Formula  Symmetry  Case  Method  Average volume per atom [Å3/atom]  measured
Co2AgSn  P4/mmm  -  LDA  13.5  -
LaYAs2Te2  P21/m  2 + 2 superlattice  PET-MAD-S 1.6 (machine-learned potential)  27.6  -
B2 ruthenium aluminide  -  -  rSCAN  13.3  volume 13.39 Å³/atom (diffraction)
Pb2Mg2Sn2Te3Se3  Pm, No. 6  superlattice, 1/1 stacking  PET-OMat-S (machine-learned potential)  29.9  -
Cd2Mg4S2Te3Se  Cm  -  r²SCAN  29.1  -
TaIr5  Cmmm, No. 65  -  SevenNet-0 (machine-learned potential)  15.0  -
MgLa2C2  I4/mmm, No. 139  -  PET-OMAD-S (machine-learned potential)  20.9  -
InGaPSb  P2221, No. 17  -  LDA  26.1  -
FeRuN4  P2/m, No. 10  superlattice, 1/1 stacking  mBEEF  8.3  -
B2AsP  Pmc21, No. 26  -  r²SCAN  12.6  -
Ce2Au2SiGe  P3m1  1 + 1 superlattice  MACE-MPA-0 (machine-learned potential)  22.5  -
ScTiAu2  Pmm2, No. 25  superlattice, 1/1 stacking  HSE06  18.2  -
A15 niobium-tin  Pm-3n, No. 223  -  PBEsol  18.2  volume 18.64 Å³/atom (diffraction)
TaTi  Pm-3m  1 + 1 superlattice  PET-MAD-S 1.6 (machine-learned potential)  17.5  -
LiCu3  I4/mmm, No. 139  -  r²SCAN  11.6  -
TiPd2Al  P63/mmc, No. 194  -  PBEsol  15.6  -
Nb2Mo2C3  R-3m, No. 166  superlattice, 2/2 stacking  LDA  11.6  -
In8TeSeS2  Pmm2  2 + 2 superlattice  r²SCAN  26.9  -
Hf2RuRh  P4/mmm, No. 123  superlattice, 2/2 stacking  PET-OMat-S (machine-learned potential)  17.2  -
LaLuV2O8  I-4m2, No. 119  superlattice, 1/1 stacking  r²SCAN  14.0  -
RbAlP  C2/m  -  PBEsol  25.2  -
Zr8Rh2FeNi  P4212  2 + 2 superlattice  PET-OMat-S (machine-learned potential)  19.3  -
Cs2NiRhS4  P2/c, No. 13  superlattice, 2/2 stacking  HISS  22.1  -
Cr2Ga  I4/mmm, No. 139  -  r²SCAN  12.3  -